Calculated properties

With r2SCAN, we obtain for hexagonal Ga4Co2Er3 in #174 (remark: 4f moments left out; the magnetic order is undecided) a highest magnetic moment on any atom of 1.14 μB, a magnetic polarization J of 0.06 T and an abs(P(E_F)) of 13 %.
Calculations on cubic PdNbTi2 in #225 with r2SCAN (remark: the magnetic order is undecided) yield a highest magnetic moment on any atom of 0.11 μB, a magnetic polarization J of 0.03 T, an abs(P(E_F)) of 15 % and a min(E_non-FM) − E_FM of 1 meV per magnetic atom.
Calculations on hexagonal FeY6Sb2 in #189 with r2SCAN yield a highest magnetic moment on any atom of 2.76 μB, a magnetic polarization J of 0.03 T, an abs(P(E_F)) of 4 % and a min(E_non-FM) − E_FM of 55 meV per magnetic atom.
With r2SCAN, we obtain for tetragonal RhNi15Fe4 in #123 a highest magnetic moment on any atom of 3.20 μB, a magnetic polarization J of 1.30 T, an abs(P(E_F)) of 61 % and a min(E_non-FM) − E_FM of 16 meV per magnetic atom.
With r2SCAN, we obtain for tetragonal In5CoCa in #123 a highest magnetic moment on any atom of 1.05 μB, a magnetic polarization J of 0.00 T, an abs(P(E_F)) of 0.00 % and a min(E_non-FM) − E_FM of -28 meV per magnetic atom.
With r2SCAN, we obtain for monoclinic FeLi3Si2O7 in #4 a highest magnetic moment on any atom of 3.72 μB, a magnetic polarization J of 0.00 T and a min(E_non-FM) − E_FM of -1 meV per magnetic atom.
Calculations on orthorhombic Mn3Ba4O10 in #64 with r2SCAN+U yield a highest magnetic moment on any atom of 2.55 μB, a magnetic polarization J of 0.00 T and a min(E_non-FM) − E_FM of -20 meV per magnetic atom. Experimentally, it has an ordered moment of 2.23 μB (orthorhombic, zigzag chains of face-sharing trimers, powder, for Mn, neutron diffraction).
Calculations on hexagonal Cu9Mn3La2As7 in #174 with r2SCAN yield a highest magnetic moment on any atom of 4.04 μB, a magnetic polarization J of 0.00 T and a min(E_non-FM) − E_FM of -107 meV per magnetic atom.
Calculations on orthorhombic V4MgO10 in #38 with r2SCAN+U yield a highest magnetic moment on any atom of 0.70 μB, a magnetic polarization J of 0.00 T and a min(E_non-FM) − E_FM of -7 meV per magnetic atom.
Calculations on Li4Fe3GaO8 in P-4m2 with r2SCAN+U yield a highest magnetic moment on any atom of 3.96 μB, a magnetic polarization J of 0.00 T and a min(E_non-FM) − E_FM of -183 meV per magnetic atom.
With r2SCAN+U, we obtain for barium hexaferrite (BaFe12O19) a highest magnetic moment on any atom of 3.96 μB, a magnetic polarization J of 0.66 T and a min(E_non-FM) − E_FM of -231 meV per magnetic atom. In the lab, it shows an ordered moment of 4.27 μB (single crystal, for Fe, 4 K, single-crystal neutron diffraction) and a saturation magnetisation of 0.47 T (M-type hexagonal ferrite, bulk, approximate).
Calculations on low-temperature trivanadium pentoxide with r2SCAN+U yield a highest magnetic moment on any atom of 1.53 μB, a magnetic polarization J of 0.71 T and a min(E_non-FM) − E_FM of 9 meV per magnetic atom. In the lab, it shows an ordered moment of 0.67 μB (for V, 1.5 K, neutron powder diffraction).
Calculations on monoclinic V12O29 in #12 with r2SCAN+U (remark: the magnetic order is undecided) yield a highest magnetic moment on any atom of 0.55 μB, a magnetic polarization J of 0.05 T and an abs(P(E_F)) of 97 %.
Calculations on monoclinic Mn4SrO8 in #14 with r2SCAN (remark: the magnetic order is undecided) yield a highest magnetic moment on any atom of 3.17 μB, a magnetic polarization J of 0.232 T and a min(E_non-FM) − E_FM of -33 meV per magnetic atom.
With r2SCAN+U, we obtain for tetragonal V2Sr3O7 in #139 a highest magnetic moment on any atom of 0.76 μB, a magnetic polarization J of 0.00 T and a min(E_non-FM) − E_FM of -2.4 meV per magnetic atom.
With r2SCAN, we obtain for cubic Cu7Mn in #225 a highest magnetic moment on any atom of 3.89 μB, a magnetic polarization J of 0.00 T, an abs(P(E_F)) of 0.00 % and a min(E_non-FM) − E_FM of -39 meV per magnetic atom.
With r2SCAN, we obtain for tetragonal GaBa3O5 in #140 a highest magnetic moment on any atom of 0.51 μB, a magnetic polarization J of 0.08 T, an abs(P(E_F)) of 100 % and a min(E_non-FM) − E_FM of 31 meV per magnetic atom.
With r2SCAN, we obtain for monoclinic Ga11Co4Mn9 in #12 (remark: the magnetic order is undecided) a highest magnetic moment on any atom of 3.83 μB, a magnetic polarization J of 0.00 T, an abs(P(E_F)) of 0.00 % and a min(E_non-FM) − E_FM of -33 meV per magnetic atom.
Calculations on hexagonal Mn3Zn2O8 in #186 with r2SCAN+U yield a highest magnetic moment on any atom of 2.62 μB, a magnetic polarization J of 0.79 T and a min(E_non-FM) − E_FM of 1 meV per magnetic atom.
With r2SCAN, we obtain for tetragonal Fe8Mn in #139 a highest magnetic moment on any atom of 3.56 μB, a magnetic polarization J of 1.84 T, an abs(P(E_F)) of 54 % and a min(E_non-FM) − E_FM of -14 meV per magnetic atom.
With r2SCAN, we obtain for tetragonal Al2RuMn in #123 a highest magnetic moment on any atom of 3.15 μB, a magnetic polarization J of 0.00 T, an abs(P(E_F)) of 0.00 % and a min(E_non-FM) − E_FM of -33 meV per magnetic atom.
Calculations on triclinic Ga6Co3Fe3Zr in #2 with r2SCAN (remark: the magnetic order is undecided) yield a highest magnetic moment on any atom of 2.64 μB, a magnetic polarization J of 0.00 T, an abs(P(E_F)) of 0.00 % and a min(E_non-FM) − E_FM of -1 meV per magnetic atom.
With r2SCAN, we obtain for orthorhombic GaLu in #63 (remark: the magnetic order is undecided) a highest magnetic moment on any atom of 0.07 μB, a magnetic polarization J of 0.05 T, an abs(P(E_F)) of 27 % and a min(E_non-FM) − E_FM of 3 meV per magnetic atom.
Calculations on tetragonal NbLaSi in #129 with r2SCAN yield a highest magnetic moment on any atom of 0.11 μB, a magnetic polarization J of 0.00 T, an abs(P(E_F)) of 0.00 % and a min(E_non-FM) − E_FM of -7 meV per magnetic atom.
Calculations on tetragonal AlFe6Ge in #123 with r2SCAN yield a highest magnetic moment on any atom of 2.65 μB, a magnetic polarization J of 1.77 T, an abs(P(E_F)) of 26 % and a min(E_non-FM) − E_FM of 114 meV per magnetic atom.
Calculations on triclinic Cr6O11 in #2 with r2SCANh yield a highest magnetic moment on any atom of 2.20 μB and a magnetic polarization J of 1.01 T.
Calculations on monoclinic Co2Cs3F9 in #15 with r2SCAN+U (remark: the magnetic order is undecided) yield a highest magnetic moment on any atom of 3.06 μB, a magnetic polarization J of 0.37 T and a min(E_non-FM) − E_FM of 0.0 meV per magnetic atom.
Calculations on tetragonal Al4Ni15V in #123 with r2SCAN (remark: the magnetic order is undecided) yield a highest magnetic moment on any atom of 0.38 μB, a magnetic polarization J of 0.14 T, an abs(P(E_F)) of 64 % and a min(E_non-FM) − E_FM of 0.0 meV per magnetic atom.
Calculations on tetragonal MnCoLiO4 in #95 with r2SCAN yield a highest magnetic moment on any atom of 2.53 μB, a magnetic polarization J of 0.54 T and a min(E_non-FM) − E_FM of 1 meV per magnetic atom.
With r2SCAN, we obtain for Pr2Mn2Co15 in R-3m (remark: 4f moments left out) a highest magnetic moment on any atom of 3.51 μB, a magnetic polarization J of 1.46 T, an abs(P(E_F)) of 44 % and a min(E_non-FM) − E_FM of 97 meV per magnetic atom. When it is measured, the saturation moment per atom is 1.52 μB (293 K).
With r2SCAN, we obtain for FeCoSi in Pnma a highest magnetic moment on any atom of 2.66 μB, a magnetic polarization J of 1.03 T, an abs(P(E_F)) of 9 % and a min(E_non-FM) − E_FM of 78 meV per magnetic atom.
Calculations on cubic GaCoMnV in #215 with r2SCAN yield a highest magnetic moment on any atom of 2.65 μB, a magnetic polarization J of 0.01 T and an abs(P(E_F)) of 70 %. As measured, GaCoMnV (alloy, Fm-3m) has a saturation moment per atom of 0.0925 μB (5 K, magnetization).